Computed values

Within LDA+U, RbCrSe2O8 in P-3 (lattice fixed to that of RbCrS2O8) is found to have a net spin moment of 0.25 μ_B/atom.
Cr2FeGaN in P4/mmm (biaxially strained by +2.4% in the (001) plane, cell otherwise fixed) was studied in r2SCAN, where its net spin moment equals 1.69 μ_B/atom.
Co2B in I4/mcm (+1.2% biaxial strain parallel to (001)) was studied in LDA, where its net spin moment equals 0.50 μ_B/atom. Measurements on Co2B (I4/mcm) find a net moment of 0.54 μB/atom (at a low temperature, by magnetometry, on a single crystal).
Hf5MoCo4 in P4/mmm ([100], [001] shear strain component = +1.5%) was studied in r2SCAN, where its net spin moment equals 0.33 μ_B/atom.